CdGaAlSe4 (space group I-4) by r2SCAN+rVV10 -> cell volume per atom 25.5 A^3/atom
SnTe (space group R3m, No. 160) by DFT-HSE06 -> computed minimum direct band gap 0.34 eV [measured: SnTe (Fm-3m): band gap 0.2 eV]
Ge2Te3 (space group P-31m, No. 162) by rev-vdW-DF2 -> ΔEf -0.03 eV/atom
Ba3Lu2O6 (space group I4/mmm) by DFT-r2SCAN -> ρ 7.15 g/cm^3, energy relative to competing phases 20 meV atom⁻¹, cohesive energy (E_coh) 6.13 eV/atom
AcVO4 (space group I41/a, No. 88) by DFT-r2SCAN -> ΔEf -3.29 eV/atom
Y2SeS2 (space group Immm) by DFT-r2SCAN -> ρ 3.85 g/cm^3, energy relative to competing phases -1 meV atom⁻¹, cohesive energy (E_coh) 5.67 eV/atom
LiCrSi2O6 pyroxene (space group C2/c, No. 15) by r2SCAN+U -> cell volume per atom 10.2 A^3/atom [measured: volume 10.15 Å³/atom (335 K, diffraction)]
Be2PN3 (space group Cmc21) by DFT-r2SCAN -> bulk modulus B0 231 GPa
KTm2Ag3Se5 (space group Cmcm, No. 63) by r2SCAN+rVV10 -> ΔEf -1.28 eV/atom
Y2NiRu3 (space group R-3m) by DFT-r2SCAN -> ΔEf -0.34 eV/atom
Pr4FeSn8(112) surface (space group Pmm2, No. 25) by DFT-r2SCAN -> specific surface energy 0.88 J m-2
CaAl2S4 (space group Fddd, No. 70) by DFT-r2SCAN -> cell volume per atom 21.9 A^3/atom
SbSiTe3(0001) surface (space group R-3, No. 148) by DFT-r2SCAN -> specific surface energy 0.04 J m-2
CoAlSi (space group Pnma, No. 62), temperature: 1600 by PET-MAD, by classical dynamics -> average linear CTE (300–1600 K, MD with a universal MLIP) 11.9 10⁻⁶/K
ErPtSi(210) surface (space group Pnma, No. 62) by DFT-r2SCAN -> specific surface energy 1.56 J m-2
spinel ZnRh2O4(211) surface by r2SCAN+rVV10 (remark: may be polar) -> specific surface energy 2.16 J m-2